When In4P3Sb (space group Amm2, #38) is calculated with PET-OMat-S+D3(BJ) (machine-learned potential), the mean atomic volume is 27.8 Å^3/atom.
When NaBO2 (space group Cc, #9) is calculated with M11, the calculated band gap E_g is 10.88 eV.
We ran rev-vdW-DF2 on 3R-MoTe2 (space group R3m) (at 1.5 GPa) and found that its mean atomic volume is 24.8 Å^3/atom. In experiments on MoTe2 (P63/mmc) at ambient pressure, the volume is 24.96 Å³/atom (diffraction).
We ran r²SCAN on Sc4Ag4AlIn3 (space group Imm2) and found that its average distance from Al to its 3 nearest neighbors is 2.635 Å.
We ran r2SCAN-L on MgAgSe2O6 (space group C2/m) (+1.2% uniaxial strain along [100]) and found that its mean atomic volume is 14.8 Å^3/atom.
We ran r2SCAN+D3(BJ) on HgSbP (space group Cm, #8) and found that its length of lattice vector a is 6.397 Å, its b-axis lattice constant is 3.693 Å, its c is 7.457 Å, its density ρ is 6.950 g/cm3, its mean NN distance is 2.842 Å and its angle β between the conventional lattice vectors a and c is 106.6 degrees.
We ran HISS on Ag3AsS2Te2 (space group C2) and found that its conduction-band effective mass is 0.17 m_e.
We ran r²SCAN on Li2HgSiSe4 (space group I-42m) and found that its ε(0) is 11.5.